Computed values

Q: What does PET-OMAD-S (machine-learned potential) give for Ta₃NbO₁₀ (Pmm2) (+2% biaxial strain in the (100) plane)?
A: The average volume per atom is 12.8 Å3/atom.

Q: What does DFT-PBE give for Fe6Cd2CN (P4/mmm)?
A: The average volume per atom is 11.9 Å3/atom.

Task: estimate the PET-OMat-S (machine-learned potential) result for In₂PSb (R-3m) (+2% biaxial strain in the (0001) plane).
Answer: average volume per atom 25.3 Å3/atom

Q: What does DFT-PBE give for HfTaCr₄ (P6₃/mmc)?
A: The average volume per atom is 14.3 Å3/atom.

Task: estimate the PBE+D3(BJ) result for HfSnS₄ (C2/m) (-1.2% uniaxial strain along [001]).
Answer: average volume per atom 22.2 Å3/atom

Q: What does optB88-vdW give for BaCaHfZrO₆ (Pmmm)?
A: The average volume per atom is 14.4 Å3/atom.

Task: estimate the PET-OMAD-S (machine-learned potential) result for SnGeO₄ (P321) (at 1 GPa).
Answer: average volume per atom 19.8 Å3/atom

Task: estimate the MACE-MPA-0 (machine-learned potential) result for Co₄Cu₃Al₇ (P3m1) (+0.8% uniaxial strain along [11-20]).
Answer: average volume per atom 13.1 Å3/atom

Q: What does PBE+D4 give for InBSb2 (P-4m2)?
A: The average volume per atom is 25.9 Å3/atom.

Task: estimate the DFT-PBE result for BaFe₂ZrO₆ (R3).
Answer: average volume per atom 12.7 Å3/atom

Q: What does MACE-MPA-0+D3(BJ) (machine-learned potential) give for W2SSe3 (P2/m) (+1% biaxial strain in the (001) plane)?
A: The average volume per atom is 20.1 Å3/atom.

Task: estimate the DFT-PBE result for Bi₂SbS₃ (P-3m1) (at 2 GPa).
Answer: average volume per atom 24.2 Å3/atom

Q: What does PET-MAD-S 1.6 (machine-learned potential) give for D03 Mg₃La?
A: The average volume per atom is 26.1 Å3/atom.
In experiments on it, the volume is 26.16 Å³/atom (diffraction).

Q: What does rigid-ion Morse (force field) give for GeSi3O8 (C2) (-1% biaxial strain in the (100) plane)?
A: The average volume per atom is 14.2 Å3/atom.

Task: estimate the DFT-PBEsol result for Ag₃Ni (Pm-3m).
Answer: average volume per atom 15.1 Å3/atom

Task: estimate the DFT-PBE result for Pt₂PdNiGe₄ (Pm) (at 6 GPa).
Answer: average volume per atom 15.4 Å3/atom

Task: estimate the DFT-PBEsol result for WN (P63mc).
Answer: average volume per atom 11.5 Å3/atom
In the lab, WN (P-6m2) shows a volume of 10.23 Å³/atom (diffraction).

Task: estimate the EAM (force field) result for L12 AgPt₃ (Pm-3m).
Answer: average volume per atom 15.1 Å3/atom
In experiments on AgPt3 (Pm-3m), the volume is 14.83 Å³/atom (diffraction).

Q: What does DFT-PBEsol give for Lu₄CoSn₈ (Pmm2) (-0.5% biaxial strain in the (001) plane)?
A: The average volume per atom is 23.0 Å3/atom.

Q: What does DFT-PBE give for NbCr₂Ru₃B₃ (Pmma)?
A: The average volume per atom is 11.1 Å3/atom.

Q: What does SevenNet-l3i5 (machine-learned potential) give for CoPt₂Ni (Pmmm)?
A: The average volume per atom is 13.4 Å3/atom.

Task: estimate the PBE+D3 result for Sn₃ZnO₄ (Pmm2) (+1% biaxial strain in the (001) plane).
Answer: average volume per atom 18.2 Å3/atom

Task: estimate the PET-MAD-S 1.6 (machine-learned potential) result for MoSn₃S₈ (R-3m) (-1% biaxial strain in the (0001) plane).
Answer: average volume per atom 23.2 Å3/atom

Task: estimate the PET-MAD-S 1.6 (machine-learned potential) result for ZnTe (zinc telluride) (P6₄22).
Answer: average volume per atom 26.0 Å3/atom
In experiments on ZnTe (F-43m), the volume is 28.22 Å³/atom (diffraction).

Q: What does PBE+D3(BJ) give for VPt₃Se₈ (P-3m1) (+2% uniaxial strain along [1-100])?
A: The average volume per atom is 20.1 Å3/atom.

Q: What does BLYP give for rutile-type zirconia?
A: The average volume per atom is 13.5 Å3/atom.
In the lab, ZrO2 (P21/c) shows a volume of 11.74 Å³/atom (diffraction).

Task: estimate the DFT-PBEsol result for SnCSi₂O₈ (Immm).
Answer: average volume per atom 8.9 Å3/atom

Task: estimate the DFT-PBEsol result for HfZr₂SiS₈ (Pmm2).
Answer: average volume per atom 18.8 Å3/atom

Q: What does MACE-MPA-0 (machine-learned potential) give for LaLuAl₂O₆ (P4/mmm)?
A: The average volume per atom is 10.5 Å3/atom.

Task: estimate the DFT (r2SCAN) result for cubic cadmium sulfide (F-43m).
Answer: average volume per atom 25.3 Å3/atom
Measurements on CdS (F-43m) find a volume of 24.81 Å³/atom (diffraction).

Q: What does DFT-PBEsol give for SrTiNi₂Bi₂ (R3m) (-0.8% biaxial strain in the (0001) plane)?
A: The average volume per atom is 21.8 Å3/atom.

Task: estimate the PBE+D3(BJ) result for cinnabar-type mercury selenide (P3₂21) (-0.5% biaxial strain in the (0001) plane).
Answer: average volume per atom 25.8 Å3/atom
Experimentally, unstrained HgSe (F-43m) has a volume of 28.07 Å³/atom (diffraction).